{"compound": "CaCd3Zn2S6", "space_group": "P3m1, #156", "method": "GGA-PBEsol", "mean electronic relative permittivity": 5.777, "long-wavelength refractive index (mean over directions)": 2.404}
{"compound": "TiSiO4", "space_group": "F-43m", "method": "GGA-PBE", "mean electronic relative permittivity": 2.600, "long-wavelength refractive index (mean over directions)": 1.612, "birefringence (extraordinary less ordinary index)": 0.000}
{"compound": "cinnabar-type mercury(II) selenide", "system": "+4.5% (10-10) biaxial strain, out-of-plane dimension fixed", "method": "GGA-PBEsol", "remark": "doubtful", "mean electronic relative permittivity": 10.86, "long-wavelength refractive index (mean over directions)": 3.296, "observed": "unstrained HgSe (F-43m): electronic permittivity 12, refractive index 3.46 (at 589 nm)"}
{"compound": "HfPbO4", "space_group": "P-4m2, #115", "method": "GGA-PBE", "remark": "doubtful", "mean electronic relative permittivity": 7.552}
{"compound": "BN", "space_group": "F-43m", "system": "at 3 GPa", "method": "GGA-PBE", "mean electronic relative permittivity": 4.606, "long-wavelength refractive index (mean over directions)": 2.146, "birefringence (extraordinary less ordinary index)": 0.000, "observed": "BN (cubic, F-43m) at ambient pressure: electronic permittivity 4.5 (300 K); BN (hexagonal layered (hBN), P63/mmc) at ambient pressure: size of the birefringence 0.9 (single crystal, at 250 nm, optically negative, imaging spectroscopic ellipsometry); BN (zincblende, F-43m) at ambient pressure: refractive index 2.117 (visible range)"}
{"compound": "Ga2SeS", "space_group": "P-6m2, #187", "method": "PBE+D3(BJ)", "remark": "doubtful", "mean electronic relative permittivity": 7.174, "long-wavelength refractive index (mean over directions)": 2.678, "observed": "Ga2SeS (alloy, P63/mmc): electronic permittivity 6.21 (single-oscillator fit of optical refractive index)"}
{"compound": "TiGeO4", "space_group": "Cmmm, #65", "method": "GGA-PBE", "remark": "doubtful", "mean electronic relative permittivity": 6.032, "long-wavelength refractive index (mean over directions)": 2.456}
{"compound": "WMoTe4", "space_group": "Cm, #8", "system": "under an applied pressure of 3 GPa", "method": "PBE+D3(BJ)", "remark": "doubtful", "mean electronic relative permittivity": 19.01, "long-wavelength refractive index (mean over directions)": 4.361}
{"compound": "NaLiNb2S6", "space_group": "R3", "method": "GGA-PBE", "remark": "doubtful", "mean electronic relative permittivity": 12.76, "long-wavelength refractive index (mean over directions)": 3.573}
{"compound": "Ga2AlPAs2", "space_group": "P3m1, #156", "system": "uniaxial strain ε = +1.2% along [0001]", "method": "GGA-PBE", "remark": "doubtful", "mean electronic relative permittivity": 11.64}
{"compound": "Y2ScInN4", "space_group": "Cm, #8", "method": "GGA-PBEsol", "remark": "doubtful", "mean electronic relative permittivity": 9.542, "long-wavelength refractive index (mean over directions)": 3.089}
{"compound": "YInN2", "space_group": "R-3m, #166", "system": "under an applied pressure of 4.5 GPa", "method": "GGA-PBE", "mean electronic relative permittivity": 8.525}
{"compound": "rutile GeO2", "space_group": "P42/mnm", "method": "GGA-PBEsol", "mean electronic relative permittivity": 4.381, "long-wavelength refractive index (mean over directions)": 2.093, "observed": "electronic permittivity 4.4 (along c), refractive index 2.05 (tetragonal, rutile)"}
{"compound": "ZnTe (zinc telluride)", "system": "-1.5% (001) biaxial strain, out-of-plane dimension fixed", "method": "GGA-PBE", "remark": "doubtful", "mean electronic relative permittivity": 8.981, "observed": "unstrained ZnTe (zincblende, F-43m): electronic permittivity 7.3"}
{"compound": "AlN", "space_group": "F-43m", "method": "PBE+D3(BJ)", "mean electronic relative permittivity": 4.595, "observed": "electronic permittivity 4.2 (zinc blende)"}
{"compound": "α-cristobalite SiO2", "space_group": "P41212", "system": "+2% biaxial strain in the (100) plane", "method": "GGA-PBE", "mean electronic relative permittivity": 2.195, "observed": "unstrained SiO2 (P41212): electronic permittivity 2.2 (along c)"}
{"compound": "corundum-type indium sesquioxide", "space_group": "R-3c, #167", "system": "(0001) in-plane biaxial strain of -0.8%", "method": "GGA-PBEsol", "remark": "doubtful", "mean electronic relative permittivity": 5.022, "long-wavelength refractive index (mean over directions)": 2.241, "observed": "unstrained In2O3 (Ia-3): electronic permittivity 3.95, refractive index 1.95 (at 1250 nm)"}
{"compound": "RbO3Cl", "space_group": "R3m, #160", "method": "PBE+D3(BJ)", "mean electronic relative permittivity": 2.296, "long-wavelength refractive index (mean over directions)": 1.515, "birefringence (extraordinary less ordinary index)": -0.117, "observed": "refractive index 1.484 (powder, at 589 nm, along c, grain immersion in white light)"}
{"compound": "ThHf2O6", "space_group": "C2/c", "system": "on the lattice of ThTi2O6", "method": "r2SCAN meta-GGA", "mean electronic relative permittivity": 4.460, "long-wavelength refractive index (mean over directions)": 2.112}
{"compound": "ZnO (zinc monoxide)", "system": "uniaxial strain ε = +2% along [0001]", "method": "GGA-PBE", "remark": "doubtful", "mean electronic relative permittivity": 5.730, "observed": "unstrained ZnO (P63mc): electronic permittivity 3.72"}
{"compound": "cubic perovskite yttrium monoaluminate", "space_group": "Pm-3m, #221", "method": "GGA-PBEsol", "mean electronic relative permittivity": 4.682, "observed": "YAlO3 (orthorhombic distorted perovskite (Pbnm), Pnma): electronic permittivity 3.7 (single crystal, along c, 300 K, spectroscopic ellipsometry)"}
{"compound": "anatase hafnium dioxide", "space_group": "I41/amd, #141", "method": "GGA-PBEsol", "mean electronic relative permittivity": 4.059, "long-wavelength refractive index (mean over directions)": 2.015, "birefringence (extraordinary less ordinary index)": -0.020, "observed": "HfO2 (phase not stated): electronic permittivity 4 (refractive index squared), refractive index 2.122 (at 589 nm)"}
{"compound": "MgSiN2 (magnesium silicon nitride)", "space_group": "R3m, #160", "system": "+3% (0001) biaxial strain, out-of-plane dimension fixed", "method": "GGA-PBE", "remark": "doubtful", "mean electronic relative permittivity": 5.067}
{"compound": "ScIn2BN4", "space_group": "P3m1, #156", "method": "GGA-PBEsol", "remark": "doubtful", "mean electronic relative permittivity": 8.562, "long-wavelength refractive index (mean over directions)": 2.926}